Computed values

* CdI2-type SiS2: r2SCAN+D3(BJ) volume 18 Å³/atom; vs lab value: SiS2 (I-42d): volume 21.34 Å³/atom (diffraction)
* monoclinic Cu2SiS3, +1.5% biaxial strain in the (001) plane: DFT-HSE06 average electron effective mass 0.26 m0
* hexagonal Co7Pd (P-6m2): BEEF-vdW net magnetization 1.5 μB per atom
* trigonal SnPt4S7Se3 (P3m1): rev-vdW-DF2 volume 20 Å³/atom